Li2AgIn2 (R3m, no. 160) by r2SCAN → volume 19.0 Å³/atom
Ga2AlNP2 (Imm2, no. 44) by PET-MAD-S 1.6 (machine-learned potential) → volume 16.7 Å³/atom
HfSnTe2S2 (P2/m, no. 10) by LDA → volume 26.0 Å³/atom
ordered KCl0.5Br0.5 (P4/mmm, no. 123) by PBE → volume 35.2 Å³/atom
Li2CuMoWO8 (P1, no. 1) by PET-OMat-S (machine-learned potential) → volume 11.2 Å³/atom
TaN (P63/mmc) by PBEsol → volume 10.6 Å³/atom; vs experiment: volume = 9.89 Å³/atom (diffraction)
Sb2Ge3O9 (P6_3/m, no. 176) by rev-vdW-DF2 → volume 15.0 Å³/atom; vs experiment: volume = 14.83 Å³/atom (diffraction)
TaAl (R-3m) by PBE → volume 17.4 Å³/atom